Computed values

crystal; space group; system; method; volume per atom [Å^3/atom]; lab value
GeSi7C8; Cm; -; GFN1-xTB (tight binding); 11; -
GaTaO4; Pmc21; -; MACE-MPA-0 (machine-learned potential); 13; -
RuFeSi2; P4/mmm, no. 123; external pressure of 6 GPa; MACE-MPA-0 (machine-learned potential); 11; -
KMo3S3; P6_3/m, no. 176; -0.5% isotropic strain within the (0001) plane; DFT (PBEsol); 21; -
Pb2Hg2SeTe3; Cm, no. 8; -; DFT (PBE); 36; -
CeAlSn; I4_1md, no. 109; -1.6% isotropic strain within the (001) plane; PET-OMat-S (machine-learned potential); 26; -
nitratine (NaNO3); R-3c, no. 167; -; PBE+D3; 13; volume = 12.48 Å³/atom (293 K, diffraction)
Fe2Co3Pt; Cmmm, no. 65; -1.6% isotropic strain within the (100) plane; EAM (force field); 11; -